## Ca5Sn2P6 (space group Pbam)
r2SCAN results
remark: without LO-TO splitting
highest phonon wavenumber at q = 0 (without LO–TO splitting): 354 cm⁻¹

## Sr2YTaO6 (strontium yttrium tantalate) (space group P21/c, no. 14)
r2SCAN results
remark: without LO-TO splitting
highest phonon wavenumber at q = 0 (without LO–TO splitting): 800 cm⁻¹

## LaAuOSe (space group Cmme, no. 67)
r2SCAN results
remark: without LO-TO splitting
highest phonon wavenumber at q = 0 (without LO–TO splitting): 425 cm⁻¹

## YCu3S3 (space group R-3, no. 148)
r2SCAN results
remark: without LO-TO splitting
highest phonon wavenumber at q = 0 (without LO–TO splitting): 328 cm⁻¹

## InSb-IV (space group Cmcm)
r2SCAN+rVV10 results
remark: without LO-TO splitting
highest phonon wavenumber at q = 0 (without LO–TO splitting): 153 cm⁻¹
observed: InSb (F-43m): highest zone-centre phonon 179.5 cm⁻¹ (300 K, THz-TDS and far-FTIR reflectivity)

## α-NbPt3
r2SCAN results
remark: without LO-TO splitting
highest phonon wavenumber at q = 0 (without LO–TO splitting): 191 cm⁻¹

## Sr3InCrO6 (space group R-3c)
r2SCAN+U results
remark: without LO-TO splitting
highest phonon wavenumber at q = 0 (without LO–TO splitting): 592 cm⁻¹

## K2Al2Sb2O7 (space group P-3m1)
r2SCAN results
remark: without LO-TO splitting
highest phonon wavenumber at q = 0 (without LO–TO splitting): 1001 cm⁻¹

## Sc3Te2S2 (space group C2/m, no. 12)
r2SCAN results
remark: without LO-TO splitting
highest phonon wavenumber at q = 0 (without LO–TO splitting): 298 cm⁻¹

## struvite-type TlMgPO4·6H2O
r2SCAN+rVV10 results
remark: has imaginary modes; without LO-TO splitting
highest phonon wavenumber at q = 0 (without LO–TO splitting): 3508 cm⁻¹

## Ca4Ti4O11 (space group P1, no. 1)
r2SCAN+U results
remark: without LO-TO splitting
highest phonon wavenumber at q = 0 (without LO–TO splitting): 782 cm⁻¹

## NaTiF4 (space group Pbcn, no. 60)
r2SCAN+U results
remark: without LO-TO splitting
highest phonon wavenumber at q = 0 (without LO–TO splitting): 676 cm⁻¹